formula & symmetry & system & theory & remark & result & observed \\
\hline
KYS$_{2}$ & R-3m, rhombohedral & under biaxial strain of +0.75% in the (0001) plane & GGA-PBEsol & - & lattice constant a 4.021 Å; lattice constant c 21.60 Å; density 3.164 g/cm³; mean distance to the nearest neighbour 2.847 Å; shortest distance from S to its first shell of neighbours 2.743 Å; longest distance from S to its first shell of neighbours 2.743 Å & unstrained KYS2 (R-3m): a = 4.022 Å (X-ray diffraction) \\
ZnGeN$_{2}$ & R-3m, rhombohedral & under biaxial strain of -1.2% in the (0001) plane & RPBE & - & mean electron effective mass 0.38 electron masses & - \\
Zn$_{2}$SSe & P-6m2, hexagonal & - & GGA-PBEsol & - & volume 17.2 Å³ per atom & - \\
hexagonal La$_{2}$O$_{3}$ & P-3m1, trigonal & under 5 GPa & PBE0@PBE & - & theoretical band gap 6.41 eV & La2O3 (P-3m1) at ambient pressure: band gap = 6.0 eV \\
rock-salt SrO & Fm-3m, cubic & under biaxial strain of +1% in the (111) plane & GGA-PBEsol & - & hole mass (harmonic mean over directions) 0.805 m_e; energy relative to the unstrained cell 1.776 meV/atom; mean in-plane stress, positive in tension 1.801 GPa & - \\
ZnSe & P6$_{3}$/mmc, hexagonal & - & rSCAN & - & formation energy -0.50 eV per atom & ZnSe (α, F-43m): formation enthalpy = -157.8 kJ/mol (298.15 K, second-law evaluation, uncertainty 13, torsion-effusion vapour pressure) \\
NaLi2Sb & Fm-3m & - & GGA-PBEsol & without LO-TO splitting & highest zone-center phonon frequency 302 cm⁻¹ & - \\
L12 Ni3Ge & Pm-3m & at 4 GPa & GGA-PBEsol & - & lattice constant a 3.504 Å; density 9.596 g/cm³; mean distance to the nearest neighbour 2.478 Å; shortest distance from Ni to its first shell of neighbours 2.478 Å; longest distance from Ni to its first shell of neighbours 2.478 Å; change in volume -1.731 % & Ni3Ge (L1_2, Pm-3m) at ambient pressure: a = 3.56 Å \\